First-principles data

Calculations on Cu4Ge2SeSTe4 (Cm) with PET-OMAD-S (machine-learned potential) yield a volume per atom of 24 Å³/atom.

With PBEsol, we obtain for Ba2Se3 (Cmc21) (remark: doubtful) a direction-averaged optical dielectric constant of 9.764 and a directionally averaged long-wavelength refractive index of 3.125.

Calculations on Na2CuSnCl6 (R3) with r²SCAN yield a density of states N(E) averaged over approximately E_F ± 0.2 eV of 0.203 states/eV per atom.

Calculations on CaAl2O4 (P21/m) with MACE-MPA-0 (machine-learned potential) yield a volume per atom of 11 Å³/atom. In experiments on CaAl2O4 (P21/c), the volume is 12.73 Å³/atom (diffraction).